the Ba-Bi compound BaBi₃ in Pm3̄m was studied in optB88-vdW, where its bulk modulus equals 39 GPa.

Within MACE-MPA-0 (machine-learned potential), InGaNSb in R3m is found to have a bulk modulus of 55 GPa.

the W-Co-Ag compound WCo₂Ag in P4/mmm was studied in PBEsol, where its bulk modulus equals 252 GPa.

TlSe-type thallium indium ditelluride was studied in PBEsol, where its bulk modulus equals 27 GPa. In the lab, it shows a bulk modulus of 19.4 GPa (tetragonal TlSe-type (B37), powder, high-pressure synchrotron XRD).